Simulation summary

At the PET-OMat-S (machine-learned potential) level, CaFe2P2 (I4/mmm) shows a volume of 14.4 Å³ per atom. In the lab, it shows a volume of 14.84 Å³/atom (diffraction).
According to DFT (PBE), CsCl-type SiRu has a density of states within about 0.2 eV of the Fermi level of 0.148 states/eV per atom.
At the MACE-MPA-0 (machine-learned potential) level, AlGa (P4/mmm) (4 GPa) shows a lowest optical phonon at the zone centre (negative if imaginary) of 150.3 cm⁻¹.
According to DFT (PBEsol), Ti2InN (P63/mmc) (at 9 GPa) has a computed band gap of 0.00 eV. As measured, Ti2InN (Cr2AlC type, P63/mmc) at ambient pressure has a band gap of 0 eV (a metal, no gap).
At the DFT (LDA) level, Zr5CN4 (I4/m) shows a density of states within about 0.2 eV of the Fermi level of 0.286 states/eV per atom.
According to optB88-vdW, Co3Ge2 (P-6m2) (-0.75% axial strain in the [0001] direction) has a density of states within about 0.2 eV of the Fermi level of 0.861 states/eV per atom, a spin polarisation near the Fermi level of -24.58 % and a largest spin moment on one atom of 0.760 μB.
According to DFT (r2SCAN), SnPb3Se2Te2 (C2/m) has a computed smallest direct gap of 0.577 eV.
At the PET-MAD-S 1.6 (machine-learned potential) level, Ba2SI2 (Ibam) (-1.5% axial strain in the [010] direction) shows an energy relative to the unstrained cell of 0.957 meV/atom and a uniaxial stress, positive in tension of -0.461 GPa.
At the DFT (PBEsol) level, α-Si3N4 ((0001)-plane biaxial strain: -1%) shows a computed band gap of 4.70 eV. In experiments on unstrained Si3N4 (P31c), the optical gap is 5.6 eV (powder, diffuse reflectance edge).
At the r2SCAN0 level, W4S5Se3 (Pm) (Pm ordering, 54% unlike pairs) (remark: doubtful: it includes the strain energy of another functional's geometry) shows an energy relative to the Pm order with 25% unlike pairs of -4.782 meV/atom.
At the PW91 level, PbFCl-type ZrOS shows a hole mass (harmonic mean over directions) of 0.471 m_e.
According to PBE+D3(BJ), α-MgCl2 (R-3m) has a volume of 22.1 Å³ per atom. Experimentally, it has a volume of 21.88 Å³/atom (diffraction).
At the DFT (LDA) level, Zr6Al2CO (C2/m) ((001)-plane biaxial strain: -1.2%) shows a volume of 16.6 Å³ per atom.
At the DFT (PBEsol) level, ThSn (Pm-3m) shows an energy of formation of -0.46 eV per atom.
According to HSE03, tetragonal LaOBiS2 has a computed band gap of 1.18 eV. In the lab, it shows a band gap of 1.1 eV (layered BiS2-type, ceramic, 300 K, ultraviolet photoemission).
At the DFT (PBEsol) level, TiSnSe4 (I-4m2) shows an energy of formation of -0.51 eV per atom.
At the rSCAN level, Sr2NbTiO6 (P4/mmm) shows a density of states within about 0.2 eV of the Fermi level of 0.204 states/eV per atom.
At the DFT (LDA) level, MnNiSeTe (P3m1) (lattice parameters set to MnZnSeTe values) (remark: doubtful) shows a net moment of 0.80 μB per atom.
At the DFT (r2SCAN) level, WNb2C3 (P-3m1) (5 GPa) shows a computed band gap of 0.00 eV.
According to DFT (PBE), In10GaSn (C2) ((001)-plane biaxial strain: -1.2%) has a longest distance from Ga to its first shell of neighbours of 3.408 Å and a strain normal to the (001) plane of 1.426 %.
According to DFT (PBEsol), Ti2SiGe (Pmmm) has a volume of 14.9 Å³ per atom.
According to hybrid DFT (HSE06), MgGeZnO3 (P3m1) (lattice parameters set to MgCdZnO3 values) has a computed smallest direct gap of 2.622 eV.
At the PET-OMat-S (machine-learned potential) level, CrTi3ZrN5 (I4mm) (-2.4% biaxial strain parallel to (001), zero out-of-plane strain) shows an energy relative to the unstrained cell of 24.04 meV/atom and a mean in-plane stress, positive in tension of -16.91 GPa.
According to DFT (PBEsol), B2NP (P3m1) has a shear modulus (Hill average) of 190.8 GPa, a Young's modulus (Hill average) of 445.2 GPa, an elastic constant C11 of 461.2 GPa, an elastic constant C13 of 62.90 GPa, an elastic constant C33 of 664.4 GPa and an elastic constant C44 of 167.2 GPa.
According to DFT (PBE), CaCdO2 (P4/mmm) ((001)-plane biaxial strain: +1.2%) has a lowest optical phonon at the zone centre (negative if imaginary) of 123.9 cm⁻¹.
According to HSE06@PBE, PbZrSe3 (P4mm) (lattice parameters set to PbZrS3 values) has a computed smallest direct gap of 1.200 eV.
At the GW (G0W0@PBE) level, BiTeCl (P63mc) (+0.75% uniaxial strain along [0001]) shows a computed smallest direct gap of 1.902 eV. As measured, unstrained BiTeCl (polar hexagonal layered, P63mc) has a band gap of 0.7 eV (optical spectroscopy).
According to LAK, Ca2CoAg (P4/mmm) (+2% biaxial strain in the (001) plane) has a computed band gap of 0.00 eV.
According to DFT (PBE), PbSiGe2 (P3m1) ((0001)-plane biaxial strain: +1.6%) has a computed band gap of 0.00 eV.
At the GFN1-xTB (tight binding) level, Ga5As4Sb (Cm) (+1.5% axial strain in the [010] direction) shows an energy relative to the unstrained cell of 1.244 meV/atom and a uniaxial stress, positive in tension of 1.038 GPa.
At the hybrid DFT (HSE06) level, Na4CuPdF8 (P-1) (-0.8% biaxial strain in the (100) plane) shows a net moment of 0.07 μB per atom.
According to MACE-MPA-0 (machine-learned potential), YGaAl2N4 (P3m1) (remark: doubtful: the cell is unstable against strain in DFT) has an elastic constant C11 of 249.8 GPa, an elastic constant C12 of 90.33 GPa, an elastic constant C13 of 93.90 GPa, an elastic constant C33 of 240.6 GPa and an elastic constant C44 of -112.6 GPa.